DFT (r2SCAN) predicts that MnTi3N4 (Pm-3m) has a highest magnetic moment on any atom of 3.35 Bohr magnetons, a μ_0M_s of 0.55 T, an absolute spin polarisation at the Fermi level of 7 % and a min(E_non-FM) − E_FM of 55 meV per magnetic atom.
HSEsol gives BaAg2As2 (I4/mmm, no. 139) a volume per atom of 22.6 Å^3/atom. In experiments on it, the volume is 23.02 Å³/atom (295 K, diffraction).
DFT (r2SCAN) gives NaF (P63/mmc) a crystal density of 2.86 g/cm3, a ΔE vs. competing phases of 46 meV per atom and an E_coh of 3.88 eV atom⁻¹. Experimentally, NaF (Fm-3m) has a cohesive energy of 760 kJ/mol (atomization energy of the solid, per formula unit). Experimentally, NaF (cubic, Fm-3m) has a density of 2.79 g/cm³ (single crystal, 298 K).
DFT (r2SCAN) predicts that K2Nb2MoO9 (P1, no. 1) has a crystal density of 4.58 g/cm3, a ΔE vs. competing phases of 54 meV per atom and an E_coh of 5.82 eV atom⁻¹.